First-principles data

Q: What does PET-OMAD-S+D3(BJ) (machine-learned potential) give for BaCaHfTiO$_{6}$ (I-4) (at 5 GPa)?
A: The volume is 12.1 Å³/atom.

Task: estimate the SCAN result for magnesium zirconium trioxide (P4mm).
Answer: volume 14.0 Å³/atom

Task: estimate the PBEsol result for lanthanum monoxide (Fm-3m).
Answer: volume 16.5 Å³/atom

Q: What does PET-OMat-S (machine-learned potential) give for TiRuFe$_{2}$O$_{6}$ (titanium ruthenium iron oxide) (R3)?
A: The volume is 10.7 Å³/atom.

Task: estimate the r2SCAN result for B$_{6}$N$_{5}$P (Cm) (-2% biaxial strain in the (010) plane).
Answer: volume 6.6 Å³/atom

Q: What does PET-OMAD-S (machine-learned potential) give for marcasite-type ruthenium diarsenide (Pnnm)?
A: The volume is 16.6 Å³/atom.
Experimentally, it has a volume of 16.61 Å³/atom (diffraction).

Q: What does MACE-MPA-0 (machine-learned potential) give for manganese disulphide (Pnnm) (remark: not the ground state)?
A: The volume is 13.8 Å³/atom.
As measured, MnS2 (Pa-3) has a volume of 18.76 Å³/atom (diffraction).

Q: What does PBE give for Cu3Au-type PtNi$_{3}$?
A: The volume is 12.2 Å³/atom.

Q: What does Stillinger-Weber (force field) give for zinc monosulfide (P6$_{3}$mc) (at 12 GPa)?
A: The volume is 18.2 Å³/atom.
In the lab, ZnS (4-layer polytype, P63mc) at ambient pressure shows a volume of 19.81 Å³/atom (diffraction).

Q: What does PBE+D3(BJ) give for cubic LaAlO3 (Pm-3m) (+4.5% biaxial strain in the (111) plane)?
A: The volume is 11.6 Å³/atom.
Measurements on unstrained LaAlO3 (Pm-3m) find a volume of 11.11 Å³/atom (diffraction).

Q: What does RPBE give for Ca$_{3}$Hf$_{3}$Al$_{2}$C$_{2}$ (calcium hafnium aluminum carbide) (P-4m2) (+1% uniaxial strain along [110])?
A: The volume is 21.3 Å³/atom.

Task: estimate the PBE result for Cs$_{2}$Sn$_{2}$Cl$_{3}$Br$_{3}$ (P-4m2).
Answer: volume 38.4 Å³/atom

Task: estimate the MACE-MPA-0 (machine-learned potential) result for Ge$_{3}$Si$_{3}$N$_{8}$ (Pm) (+1.5% biaxial strain in the (001) plane).
Answer: volume 11.8 Å³/atom

Task: estimate the MACE-MPA-0+D3(BJ) (machine-learned potential) result for YSc$_{2}$In$_{2}$N$_{5}$ (yttrium scandium indium nitride) (R-3m) (+1% uniaxial strain along [1-100]).
Answer: volume 12.4 Å³/atom

Task: estimate the AM05 result for CuAsSe2 (R3m).
Answer: volume 24.4 Å³/atom

Task: estimate the PBEsol result for HfRu$_{2}$TiO$_{8}$ (hafnium ruthenium titanium oxide) (Pm) (at 8 GPa).
Answer: volume 10.5 Å³/atom

Q: What does rVV10 give for AlIn$_{2}$GaO$_{6}$ (aluminum indium gallium oxide) (P-6m2)?
A: The volume is 11.8 Å³/atom.

Q: What does PET-OMAD-S+D3(BJ) (machine-learned potential) give for Ga$_{2}$AlAs$_{3}$ (gallium aluminum arsenide) (P3m1)?
A: The volume is 22.1 Å³/atom.

Task: estimate the PBE result for Ti$_{2}$ZrMoSi$_{4}$ (titanium zirconium molybdenum silicide) (Pm) (-2% uniaxial strain along [001]) (remark: doubtful: the cell may not be fully relaxed).
Answer: volume 15.3 Å³/atom

Q: What does PBEsol give for BaGa$_{2}$As$_{2}$ (barium gallium arsenide) (P2$_{1}$/c) (at 3 GPa)?
A: The volume is 23.7 Å³/atom.
Experiment gives BaGa2As2 (P21/c) at ambient pressure a volume of 25.62 Å³/atom (200 K, diffraction).

Q: What does PBE give for HgZnO$_{2}$ (mercury zinc oxide) (Cmmm)?
A: The volume is 15.9 Å³/atom.

Task: estimate the LDA result for TaNbW2S8 (P-6m2).
Answer: volume 17.8 Å³/atom

Task: estimate the PET-OMat-S (machine-learned potential) result for B2 YZn (Pm-3m).
Answer: volume 22.9 Å³/atom
Experiment gives YZn (Pm-3m) a volume of 22.56 Å³/atom (diffraction).

Q: What does PBE give for MoIr intermetallic (R-3m)?
A: The volume is 15.1 Å³/atom.
When MoIr (Pmma) is measured, the volume is 14.64 Å³/atom (diffraction).

Task: estimate the rev-vdW-DF2 result for boron nitride (P-6m2) (started as P-6m2).
Answer: volume 8.8 Å³/atom
Experimentally, BN (F-43m) has a volume of 5.91 Å³/atom (diffraction).

Task: estimate the GFN1-xTB (tight binding) result for In$_{2}$PAs (P-4m2) (at 1 GPa).
Answer: volume 26.8 Å³/atom

Task: estimate the PBEsol result for Fe$_{2}$Co$_{4}$InAl intermetallic (R-3m).
Answer: volume 11.9 Å³/atom

Task: estimate the SevenNet-0 (machine-learned potential) result for monoclinic barium bismuth oxide (C2/m).
Answer: volume 17.2 Å³/atom
Experiment gives it a volume of 16.42 Å³/atom (diffraction).

Q: What does PBE+U give for Tl$_{2}$FeNiO$_{4}$ (thallium iron nickel oxide) (C2/c)?
A: The volume is 13.6 Å³/atom.

Task: estimate the PBEsol result for VTaC$_{2}$ (vanadium tantalum carbide) (P-6) (at 15 GPa).
Answer: volume 9.9 Å³/atom

Q: What does r2SCAN give for zinc silicon nitride (R3m)?
A: The volume is 10.5 Å³/atom.

Q: What does PET-OMat-S (machine-learned potential) give for TaNbAl$_{6}$ intermetallic (P4/mmm)?
A: The volume is 16.0 Å³/atom.